DFT results

| Compound | Symmetry | System | experiment | Method | Result |
|---|---|---|---|---|---|
| lithium nickel oxide (LiNi3O4) | Pm-3m | (100)-oriented surface | - | r2SCAN | surface energy 0.83 J/m2 |
| hexagonal InGaO3 | - | - | - | PBEsol, with the gap widened to HSE06's | electronic permittivity with the gap widened to HSE06's 4.0; static permittivity with the gap widened to HSE06's 12.4 |
| Ta2ReMn | Fm-3m | - | - | r2SCAN+rVV10, with independent particles | film's extinction coefficient k at 365 nm 3.50; film's refractive index n at 365 nm 3.42 |
| manganese arsenide (Mn3As) | Cmcm | - | - | r2SCAN | largest atomic moment 4.00 μB; magnetisation 0.00 T; size of the spin polarisation at Fermi level 0.00 % |
| scandium vanadium cobalt boride (ScVCoB6) | P2/m | - | - | r2SCAN | highest vibration at Γ, without the longitudinal shift 1017 cm⁻¹; lowest optical vibration 115 cm⁻¹; root-mean-square frequency of the vibrations 573 cm⁻¹ |
| technetium manganese boride (TcMnB2) | I41md | - | - | r2SCAN | spin polarisation of the current, negative for the minority spin 0.00 %; lowest plasma frequency of any direction 2.32 eV; highest plasma frequency of any direction 3.96 eV; resistivity times mean free path 15.3 10⁻¹⁶ Ω m²; resistivity times mean free path, along the best axis 12.0 10⁻¹⁶ Ω m²; resistivity times mean free path, along the worst axis 34.3 10⁻¹⁶ Ω m² |
| magnesium bromide (MgBr2) | P-3m1 | - | band gap 8.2 eV | HSE06 | calculated least direct gap 5.58 eV |
| Ba3GeTe5 | Pnma | temperature: 300 | - | Boltzmann equation in r2SCAN+rVV10 | mean lattice thermal conductivity at 300 K by the Boltzmann equation in r2SCAN 0.29 W/(m K); lattice thermal conductivity in its worst direction at 300 K by the Boltzmann equation in r2SCAN 0.28 W/(m K); ratio of the best direction's lattice thermal conductivity to the worst's at 300 K by the Boltzmann equation in r2SCAN 1.08; mean width of the phonons, as a share of their frequency, in r2SCAN with dispersion forces at 300 K 7.0 %; share of the lattice thermal conductivity that is tunnelling between modes in r2SCAN with dispersion forces at 300 K 56 % |
| MgAlSbTe | R3m | temperature: 300 | - | Boltzmann equation in PET-MAD, on a structure that the potential relaxed and DFT didn't | share of the lattice thermal conductivity that is tunnelling between modes at 300 K by the Boltzmann equation in a learned potential 0.48 %; share of the heat-carrying phonons' scattering that is by four-phonon collisions at 300 K by the Boltzmann equation in a learned potential 20.5 %; free path beyond which half of the heat is carried at 300 K by the Boltzmann equation in a learned potential 110.2 nm; lattice thermal conductivity along a at 300 K by the Boltzmann equation in a learned potential 20.75 W/(m K); lattice thermal conductivity along b at 300 K by the Boltzmann equation in a learned potential 20.75 W/(m K); lattice thermal conductivity along c at 300 K by the Boltzmann equation in a learned potential 14.38 W/(m K) |
| Bi9Te | Pmma | - | - | r2SCAN+rVV10 | formation energy 0.00 eV/atom |
| Ga2GeO5 | P2/m | - | - | r2SCAN | shear modulus 89 GPa; Young's modulus 231 GPa |
| α-nickel orthosilicate | - | - | formation enthalpy -1397 kJ/mol (olivine, 298.15 K, combined solution calorimetry and phase equilibria) | r2SCAN+U | formation energy -2.05 eV/atom |
| Y2O2S | Immm | wavelength: 266, thickness: 1000, diameter: 30, bias: 2, gap: HSE06, bands: semilocal | - | a photodiode's simulation (drift-diffusion, with HSE06's gap and AMSET on r2SCAN's bands) | photodiode bandwidth 2.02 GHz; quantum efficiency at 266 nm 28 %; bandwidth-efficiency product 0.57 GHz; saturation current density 837.9 A/cm² |
| Hf3Ti2SiO12 | I41/a | - | - | r2SCAN | density 7.59 g/cm³; energy above competing phases 34 meV/atom; cohesive energy 7.23 eV/atom |
| LaY4NbWMoO16 | P-1 | temperature: 300 | - | Boltzmann equation in PET-MAD, on a structure that the potential relaxed and DFT didn't | mean lattice thermal conductivity at 300 K by the Boltzmann equation in a learned potential 2.04 W/(m K); lattice thermal conductivity in its best direction at 300 K by the Boltzmann equation in a learned potential 2.56 W/(m K); lattice thermal conductivity in its worst direction at 300 K by the Boltzmann equation in a learned potential 1.72 W/(m K); ratio of the best direction's lattice thermal conductivity to the worst's at 300 K by the Boltzmann equation in a learned potential 1.49; mean lattice thermal conductivity with one isotope of each element at 300 K by the Boltzmann equation in a learned potential 2.05 W/(m K); mean width of the phonons, as a share of their frequency, at 300 K by the Boltzmann equation in a learned potential 2.50 % |
| KBa3POTe | I4mm | element: Ba | - | r2SCAN, harmonic | lowest optical phonon at Γ (negative if imaginary) by r2SCAN 29 cm⁻¹; highest phonon at Γ without the LO shift by r2SCAN 293 cm⁻¹; lowest phonon among the waves that double the cell (negative if imaginary) by r2SCAN -23 cm⁻¹; most imaginary phonon (negative, or 0 if there is none) by r2SCAN -23 cm⁻¹; top of the phonon spectrum by r2SCAN 368 cm⁻¹ |